Computed values

NaLiNb2O6 in R3 (-0.8% biaxial strain in the (11-20) plane) was studied in PBE, where its lattice constant c equals 13.91 Å, its density equals 4.431 g/cm³, its mean distance to the nearest neighbour equals 1.957 Å, its shortest distance from Na to its first shell of neighbours equals 2.319 Å, its longest distance from Na to its first shell of neighbours equals 2.549 Å and its strain normal to the (11-20) plane equals 0.576 %.
Si2CGe in No. 156 (-1% (10-10) biaxial strain) was studied in PBE, where its lattice constant c equals 5.920 Å, its density equals 3.796 g/cm³, its mean distance to the nearest neighbour equals 2.042 Å, its shortest distance from Si to its first shell of neighbours equals 1.913 Å, its longest distance from Si to its first shell of neighbours equals 2.081 Å and its strain normal to the (10-10) plane equals 1.017 %.
Within PBEsol, kesterite Cu2ZnSnSe4 in I-4 (+2% uniaxial strain along [110]) is found to have a lattice constant c of 11.18 Å, a density of 5.691 g/cm³, a mean distance to the nearest neighbour of 2.426 Å, a shortest distance from Sn to its first shell of neighbours of 2.591 Å, a longest distance from Sn to its first shell of neighbours of 2.602 Å and a mean transverse strain of -0.640 %. In experiments on unstrained Cu2ZnSnSe4 (I-4), a = 5.692, c = 11.344 Å (powder X-ray diffraction). In experiments on unstrained Cu2ZnSnSe4 (tetragonal, I-4), the density is 5.68 g/cm³ (experimental).
TbCoGa5 in P4/mmm (+3.6% biaxial strain in the (100) plane) was studied in PBE, where its lattice constant c equals 7.045 Å, its density equals 7.306 g/cm³, its mean distance to the nearest neighbour equals 2.653 Å, its shortest distance from Co to its first shell of neighbours equals 2.468 Å, its longest distance from Co to its first shell of neighbours equals 2.560 Å and its strain normal to the (100) plane equals -1.678 %. Experimentally, unstrained TbCoGa5 (HoCoGa5 type, P4/mmm) has a = 4.217, c = 6.809 Å.
P-AuBr (uniaxially strained by -3% along [100]) was studied in PBE+D3(BJ), where its lattice constant c equals 12.46 Å, its density equals 8.463 g/cm³, its mean distance to the nearest neighbour equals 2.489 Å, its shortest distance from Br to its first shell of neighbours equals 2.489 Å, its longest distance from Br to its first shell of neighbours equals 2.489 Å and its mean transverse strain equals 1.258 %. Measurements on unstrained AuBr (P42/ncm) find a = 4.296, c = 12.146 Å (diffraction). Measurements on unstrained AuBr (tetragonal) find a density of 8.2 g/cm³ (298 K).
Within PBEsol, delafossite AgInO2 in R-3m (-2.4% biaxial strain in the (10-10) plane) is found to have a lattice constant c of 18.36 Å, a density of 7.407 g/cm³, a mean distance to the nearest neighbour of 2.055 Å, a shortest distance from In to its first shell of neighbours of 2.150 Å, a longest distance from In to its first shell of neighbours of 2.185 Å and a strain normal to the (10-10) plane of 2.405 %. When unstrained AgInO2 (3-layer polytype, R-3m) is measured, a = 3.277, c = 18.887 Å (powder XRD).
Within PBEsol, CrCuTe2 in No. 115 (uniaxially strained by +1% along [100]) is found to have a lattice constant c of 5.794 Å, a density of 5.901 g/cm³, a mean distance to the nearest neighbour of 2.557 Å, a shortest distance from Cr to its first shell of neighbours of 2.593 Å, a longest distance from Cr to its first shell of neighbours of 2.594 Å and a mean transverse strain of -0.412 %.
CrBN2 in No. 187 was studied in rVV10 (remark: doubtful), where its lattice constant c equals 7.281 Å.
Within PBEsol, ordered Sc0.75Al0.25N in No. 166 (uniaxially strained by +2% along [11-20]) is found to have a lattice constant c of 30.12 Å, a density of 4.266 g/cm³, a mean distance to the nearest neighbour of 2.157 Å, a shortest distance from Sc to its first shell of neighbours of 2.202 Å, a longest distance from Sc to its first shell of neighbours of 2.233 Å and a mean transverse strain of -0.397 %.
Within PBE+D3(BJ), CdCl2 in P-4m2 (remark: doubtful) is found to have a lattice constant c of 5.200 Å.
Ag2BaS2 in No. 164 (+3% (10-10) biaxial strain) was studied in PBEsol, where its lattice constant c equals 7.363 Å, its density equals 5.813 g/cm³, its mean distance to the nearest neighbour equals 2.719 Å, its shortest distance from S to its first shell of neighbours equals 2.617 Å, its longest distance from S to its first shell of neighbours equals 2.672 Å and its strain normal to the (10-10) plane equals -2.505 %. Experiment gives unstrained Ag2BaS2 (P-3m1) a = 4.386, c = 7.194 Å (diffraction).
Ti6ZrN7 in No. 166 (uniaxially strained by -0.75% along [1-100]) was studied in PBE, where its lattice constant c equals 52.28 Å, its density equals 5.705 g/cm³, its mean distance to the nearest neighbour equals 2.131 Å, its shortest distance from Zr to its first shell of neighbours equals 2.252 Å, its longest distance from Zr to its first shell of neighbours equals 2.256 Å and its mean transverse strain equals 0.190 %.
Within PBE, WAl4 in I4/m (+1.2% biaxial strain in the (100) plane) is found to have a lattice constant c of 3.629 Å.
SiO2 in P6222 (+2% biaxial strain in the (10-10) plane) was studied in r2SCAN, where its lattice constant c equals 5.655 Å, its density equals 2.388 g/cm³, its mean distance to the nearest neighbour equals 1.616 Å, its shortest distance from Si to its first shell of neighbours equals 1.614 Å, its longest distance from Si to its first shell of neighbours equals 1.622 Å and its strain normal to the (10-10) plane equals -2.074 %. In experiments on unstrained SiO2 (high-temperature quartz, P6222), a = 5, c = 5.46 Å (high-temperature phase, above 573 C). In experiments on unstrained SiO2 (β-quartz, P6222), the density is 2.53 g/cm³ (high-temperature form).
AlInO3 in No. 160 (-0.75% (10-10) biaxial strain) was studied in PBE, where its lattice constant c equals 18.01 Å, its density equals 5.649 g/cm³, its mean distance to the nearest neighbour equals 1.949 Å, its shortest distance from Al to its first shell of neighbours equals 1.888 Å, its longest distance from Al to its first shell of neighbours equals 1.899 Å and its strain normal to the (10-10) plane equals 0.702 %.
rhombohedral TaBiBa2O6 (+1.6% (10-10) biaxial strain) was studied in PBEsol, where its lattice constant c equals 14.88 Å, its shortest distance from O to its first shell of neighbours equals 1.995 Å and its longest distance from O to its first shell of neighbours equals 2.005 Å.